Compound & Space group & Case & Theory & Theoretical lowest direct bandgap [eV] & lab value \\
\hline
RbPaSe3 & Pm-3m & - & DFT-PBEsol & 0.93 & - \\
LiCoAsO4 & Pnma & - & r²SCAN+U & 2.99 & - \\
double perovskite Ca$_2$FeOsO$_6$ & - & - & DFT-r2SCAN & 0.06 & band gap 1.2 eV \\
RbAuBr3 & C2/m & no spin & r²SCAN+rVV10 & 0.52 & - \\